Simulation summary

With M06-SX, we obtain for rhombohedral NaSbTe2 [R-3m] a calculated minimum vertical band gap of 1.709 eV. As measured, NaSbTe2 (alloy, Fm-3m) has a band gap of 0.47 eV. Calculations on tetragonal CaBeSe2 [I-42d] with r2SCAN yield a calculated minimum vertical band gap of 2.896 eV. Calculations on tetragonal CsAgC2 [P4/mmm] with PBEsol yield a calculated minimum vertical band gap of 2.234 eV. With GLLB-SC, we obtain for c-boron nitride ((111)-plane biaxial strain: -0.5%) a calculated minimum vertical band gap of 11.30 eV. Measurements on BN (hexagonal (layered), P63/mmc) find a smallest direct gap of 6.42 eV (film, 300 K, photocurrent excitation spectroscopy). With mBJ, we obtain for 8H-SiC [P63mc] (+3% uniaxial strain along [0001], other dimensions held) a calculated minimum vertical band gap of 3.831 eV. In experiments on unstrained SiC (3C, F-43m), the smallest direct gap is 5.8 eV (X5v-X1c critical point transition, assigned with band calculation, reflectivity). With EV93, we obtain for tetragonal rubidium lithium molybdate [I-4] a calculated minimum vertical band gap of 4.787 eV. Calculations on chalcopyrite silver gallium telluride with r2SCAN yield a calculated minimum vertical band gap of 0.740 eV. When AgGaTe2 (I-42d) is measured, the band gap is 1.32 eV (chalcopyrite, 300 K). With PBEsol, we obtain for trigonal ScInAl2O6 [P-3m1] a calculated minimum vertical band gap of 3.113 eV. Calculations on monoclinic Hf2GeS4Se2 [Cm] with HSE06+D3(BJ) yield a calculated minimum vertical band gap of 1.227 eV, a hole effective mass (harmonic mean over directions) of 0.727 mₑ, a shear modulus (VRH average) of 21.55 GPa, a modulus of elasticity (Hill average) of 54.63 GPa and a Poisson's ratio (Voigt–Reuss–Hill average) of 0.268. Calculations on trigonal K2CuIrH6 [P-3m1] with GW (G0W0@r²SCAN) yield a calculated minimum vertical band gap of 3.316 eV. Calculations on trigonal Rb2KBr3 [P-3m1] with WC yield a calculated minimum vertical band gap of 4.297 eV. Calculations on rutile stannic oxide with GW (G0W0@PBEsol) yield a calculated minimum vertical band gap of 2.514 eV. As measured, it has a band gap of 3.6 eV (tetragonal). With r2SCAN, we obtain for BaPb3Ga4O10 [P1] a calculated minimum vertical band gap of 2.971 eV. Calculations on Cu2HgSiS4 [I-42m] with PBEsol yield a calculated minimum vertical band gap of 0.501 eV. With mBEEF, we obtain for monoclinic YBiO4 [C2/c] a calculated minimum vertical band gap of 1.287 eV. With HSE06+D3(BJ), we obtain for 1T-titanium(IV) sulfide (+2% strain along [11-20], no Poisson relaxation) a calculated minimum vertical band gap of 0.969 eV, an E_strained − E_unstrained of 3.769 meV atom⁻¹ and a uniaxial stress (tension positive) of 3.299 GPa. Calculations on orthorhombic ZnSiN2 [Pna21] (-0.5% biaxial strain in the (001) plane) with HISS yield a calculated minimum vertical band gap of 6.128 eV. Calculations on rhombohedral Cd2Pb2ZnSe5 [R3m] with optB86b-vdW yield a calculated minimum vertical band gap of 0.701 eV. Calculations on trigonal Al3NPAs [P3m1] (+2% strain along [1-100], no Poisson relaxation) with CAM-B3LYP yield a calculated minimum vertical band gap of 2.893 eV, an E_strained − E_unstrained of 2.918 meV atom⁻¹ and a uniaxial stress (tension positive) of 2.066 GPa. With HSE06, we obtain for rhombohedral MgB2GeO6 [R-3] ((11-20) biaxial strain, ε∥ = +4.5%, ε⊥ = 0) a calculated minimum vertical band gap of 5.911 eV. With HSE06, we obtain for monoclinic TlNbOBr4 [C2] a calculated minimum vertical band gap of 2.106 eV. With GW (G0W0@r²SCAN), we obtain for orthorhombic ScGa2AlN4 [Cmmm] ((010)-plane biaxial strain: +2%) a calculated minimum vertical band gap of 1.495 eV. Calculations on rhombohedral In5P4As [R3m] with r2SCAN yield a calculated minimum vertical band gap of 0.712 eV. With r²SCANh, we obtain for rhombohedral Mg2Pb2SnS5 [R3m] (under an applied pressure of 4 GPa) a calculated minimum vertical band gap of 1.350 eV. With AM05, we obtain for Rb3TeF [Pm-3m] (+2% biaxial strain in the (001) plane) a calculated minimum vertical band gap of 1.963 eV. With M06-SX, we obtain for zinc-blende beryllium sulphide (-1% uniaxial strain parallel to [001]) a calculated minimum vertical band gap of 7.141 eV, an E_strained − E_unstrained of 0.585 meV atom⁻¹ and a uniaxial stress (tension positive) of -1.301 GPa. Calculations on rhombohedral LuAgSSe [R-3m] ((11-20)-plane biaxial strain: +1.5%) with HSE06 yield a calculated minimum vertical band gap of 2.304 eV. Calculations on rhombohedral Ga4AlAs5 [R3m] with r2SCAN yield a calculated minimum vertical band gap of 1.128 eV. Measurements on Al0.2Ga0.8As (alloy, F-43m) find a band gap of 1.7 eV (film, host layers of quantum well solar cell). With LDA, we obtain for LaAlPAs [R3m] (on the lattice of TlAlPAs) a calculated minimum vertical band gap of 1.215 eV. Calculations on orthorhombic CaGa2S2Se2 [Cccm] (with the lattice vectors of SrGa2S2Se2) with HSE06 yield a calculated minimum vertical band gap of 3.271 eV. Calculations on trigonal MgZn2P2 [P-3m1] with r2SCAN yield a calculated minimum vertical band gap of 1.725 eV. Calculations on rhombohedral Ga5Al2P4As3 [R3m] with HSE06 yield a calculated minimum vertical band gap of 2.041 eV and a hole effective mass (harmonic mean over directions) of 0.239 mₑ.